Simulation summary

r²SCAN predicts that Sc4PtZn3 (space group Pmmm) has a ΔEf of -0.66 eV atom⁻¹.
r²SCAN gives the D019 Fe3Ge(21-30) surface a surface energy γ of 1.70 J/m².
r2SCAN+rVV10 gives DySb3S6 (space group P21/m) a mass density of 5.09 g cm⁻³ and a formation energy with respect to competing phases of 48 meV/atom.
r2SCAN+D4 predicts that orthorhombic silicon diarsenide has a volume per atom of 23.4 A^3/atom. Measurements on SiAs2 (Pa-3) find a volume of 18.21 Å³/atom (diffraction).
PBEsol gives Ta2Cr2C3 (space group R-3m) (wavelength: 555, thickness: 200) a lowest plasma energy ħω_p over all polarisations of 1.87 eV, a second-highest principal plasma energy divided by the highest of 1, a R at 555 nm of 60 %, a quasi-static Q_LSPR (−ε1/ε2) at 555 nm of 0.00, a lightness in CIE L*a*b* colour space of 81.6 and a redness (a*) of -1.
AMSET without the carriers' screening of phonons (r2SCAN's bands fitted to HSE06's, with spin-orbit coupling) gives Cd5Ga2Se8 (space group I-4m2) a POP share of the total electron scattering rate at 600 K (pure crystal) of 97 %, a thermoelectric power factor (PF) anisotropy ratio, best/worst axis, with electron doping optimised for the best axis (AMSET, T = 600 K) of 1.1, a (S²σ)_max along the best-performing axis (n-type, T = 600 K, AMSET) of 3.7 μW/(cm K²), an electrical conductivity σ calculated with AMSET for 10¹⁹ cm⁻³ electron doping at 600 K of 136 S/cm and an electron mobility at n = 10¹⁹ cm⁻³ and 600 K (AMSET) of 85 cm² V⁻¹ s⁻¹.
r2SCAN+rVV10 predicts that the (100) surface of Mn3Pd7 (space group C2/m) has a work function φ of 4.39 eV.
r²SCAN predicts that Ba3Sc2Cr2As2O5 (space group I4/mmm) has a maximum atomic magnetic moment μ_max of 3.19 μB, a μ_0M_s of 0.00 T, an unsigned degree of spin polarisation at EF of 0.00 % and an energy of the lowest non-ferromagnetic order relative to the ferromagnetic state of -82 meV per magnetic atom.
Boltzmann equation in r2SCAN+rVV10 predicts that In6Se7 (space group P21/m) (remark: without scattering by electrons) has a lattice thermal conductivity anisotropy κ_max/κ_min at 300 K (dispersion-corrected r2SCAN) of 2.16, a lowest directional κL at 300 K (r2SCAN+vdW) of 0.39 W/mK and an average κL at 300 K (BTE, r2SCAN) of 0.57 W/mK.
HSE06 with spin-orbit coupling where it matters, over all directions predicts that Ruddlesden-Popper Ba2ZrS4 has an electron band mass of 0.30 m0.
r2SCAN+rVV10 predicts that CuSbS (space group Pnma) has a shear modulus of 27 GPa and a Young's modulus of 70 GPa.
r²SCAN predicts that TbNiGe (space group Pnma) (remark: 4f moments left out) has a magnetization M of 0.00 Bohr magnetons per atom.
r²SCAN predicts that Sr2FeN2 (space group P-1) has a volume per atom of 18.5 A^3/atom.
Boltzmann equation in the hybrid HSE06 gives double perovskite Ba2MnMoO6 (remark: without scattering by spins) a HSE06 Boltzmann-transport lattice thermal conductivity anisotropy (highest/lowest direction) at 300 K of 1.00, a lattice thermal conductivity along the least conductive direction at 300 K (BTE, HSE06) of 3.22 W/mK and an average lattice thermal conductivity at 300 K (HSE06) of 3.22 W/mK.
r²SCAN gives Mg3Sn (space group P63/mmc) a shear modulus of 15 GPa and a Young's modulus of 40 GPa.
r2SCAN+U predicts that La2FeCrO6 (space group P21/c) has a stabilization energy of the lowest collinear or noncollinear state relative to the ferromagnet of 24 meV per magnetic atom.
perturbation theory (r2SCAN) predicts that bismuth oxyselenide (space group I4/mmm) has an ion-clamped dielectric constant passed to AMSET of 10.9.
r²SCAN gives CeNi2Al (space group P63/mmc) a magnetization M of 0.00 Bohr magnetons per atom.
r2SCAN+rVV10 predicts that the pyrochlore yttrium hafnate(110) surface (space group Fd-3m) has an ionisation energy of 5.83 eV.
r2SCAN+rVV10 gives AgZnInTe3 (space group C2221) a volume per atom of 31.6 A^3/atom.
Boltzmann equation in r2SCAN+U, with Mg's mass set to 300 predicts that Cu3MgFe2O8 (space group C2/m) (temperature: 300, grain: 20, mass of: Mg, mass: 300.0) (remark: without scattering by electrons or spins) has a directionally averaged κL at 300 K from the r2SCAN+U phonon BTE with one element's mass altered of 11.58 W/mK, a lattice thermal conductivity along the most conductive direction at 300 K from the Boltzmann transport equation (r2SCAN+U, atomic mass of one element changed) of 12.45 W/mK, a κ_lat along the lowest-conductivity axis (T = 300 K, BTE, r²SCAN+U, mass of one atomic species changed) of 10.23 W/mK, a lattice thermal conductivity anisotropy ratio κ_max/κ_min at 300 K (BTE, r2SCAN+U, one element's mass changed) of 1.22, an isotopically pure κ_lat at 300 K (orientational average, phonon BTE, r²SCAN+U, mass substitution on one element) of 12.29 W/mK and a κL along a at 300 K (r2SCAN+U BTE, one element's mass changed) of 10.23 W/mK.
r²SCAN gives Sr3W2O9 (space group R-3c) a magnetization M of 0.00 Bohr magnetons per atom.
r2SCAN+U, with HSE06's ε∞ predicts that alpha-manganese(II) molybdate has a frequency of the highest optical mode at the Γ point (LO–TO splitting included) of 992 cm⁻¹.
r²SCAN predicts that α-LiSiON has a mass density of 2.76 g cm⁻³, a formation energy with respect to competing phases of -15 meV/atom and a cohesive energy of 5.51 eV atom⁻¹.
r²SCAN gives ScCuGe (space group P-62m) a second-highest principal plasma energy divided by the highest of 0.61, a solar absorption efficiency of a flat surface of 50 %, a luminous transmittance in daylight (10 nm film) of 24 %, a quasi-static Q_LSPR (−ε1/ε2) at 633 nm of 0.00, a R at 633 nm of 49 % and a reflectivity difference ΔR between polarisations at λ = 633 nm of 1 points.
r2SCAN+rVV10 predicts that V5Te8 (space group C2/m) has a magnetization M of 0.71 Bohr magnetons per atom.
PBEsol+DMFT at 600 K with no U on the anions predicts that grattarolaite (Fe3O3(PO4)) (space group R3m) has a photon energy at which an insulator's DMFT absorption coefficient reaches 5 μm⁻¹ of 4.0 eV, an α_DMFT(λ = 633 nm) of 0.0 per μm, a R(633 nm) from DMFT of 8 %, a paramagnetic-phase gap from DMFT optics of 3.4 eV and a solar-weighted absorptance of the 200-nm-thick insulator film from dynamical mean-field theory of 1 %.
r²SCAN predicts that the chromium monoarsenide(10-10) surface (space group P63/mmc) has a work function φ of 5.29 eV.
MPB, on r2SCAN+rVV10 with the gap of HSE06 predicts that Tl3BSe2S (space group P21/m) has a minimum pitch between two waveguides at 1550 nm of 1159 nm.
strained cells' levels (r2SCAN, without spin-orbit coupling) gives ordered GaSb0.5P0.5 (space group I-42d) a conduction-band deformation potential of 5.0 eV.
r2SCAN+rVV10 gives Fe5B2 (space group C2/c) a shear modulus of 87 GPa and a Young's modulus of 229 GPa.
HSE06 gives ordered Mg0.5Zn0.5O (space group Pna21) a theoretical minimum vertical gap between the valence and conduction bands of 3.87 eV, a mass density of 4.26 g cm⁻³ and a formation energy with respect to competing phases of 40 meV/atom. In experiments on Mg0.5Zn0.5O (alloy, P63mc), the band gap is 4.5 eV (film).